At the r2SCAN+D3(BJ) level, the (11-20) facet of ZnHgSSe [R3m] (8.1 Å film) shows a calculated electronic band gap of 1.55 eV.

At the HISS level, the (110) facet of TcRb<sub>2</sub>Br<sub>2</sub>I<sub>4</sub> [C2/m] (12.3 Å film) shows a calculated electronic band gap of 0.00 eV.

At the HSE level, the (001) surface of PtGeSb [P21/c] (11.7 Å film) shows a calculated electronic band gap of 0.00 eV.

At the GGA-PBEsol level, Ni2AuZn [P4/mmm] shows a calculated electronic band gap of 0.00 eV.

At the HSE12s level, InZnScY [F-43m] shows a calculated electronic band gap of 0.00 eV.

At the HSE06+D3 level, Zr<sub>3</sub>SSe<sub>5</sub> [P31m] shows a calculated electronic band gap of 1.15 eV.

At the HSE level, the (11-20) surface of Sr2CuO2Br [R-3m] (4.0 Å film) shows a calculated electronic band gap of 2.87 eV.

According to HSE, the (010) facet of NbCuO<sub>3</sub> [P-1] (4.5 Å film) has a calculated electronic band gap of 2.35 eV. As measured, bulk NbCuO3 (monoclinic, C2/m) has a band gap of 2.0 eV.

According to GGA-PBEsol, rock-salt LaS [Fm-3m] has a calculated electronic band gap of 0.00 eV. In experiments on it, the band gap is 0 eV (a metal, no gap).

According to r²SCAN, NbSrO<sub>3</sub> [R-3m] has a calculated electronic band gap of 0.00 eV.

At the GGA-PBEsol level, Sn<sub>2</sub>YLa [Pm] shows a calculated electronic band gap of 0.00 eV.

At the BEEF-vdW level, SnNb<sub>3</sub>Hf<sub>3</sub>Si [R-3] shows a calculated electronic band gap of 0.00 eV.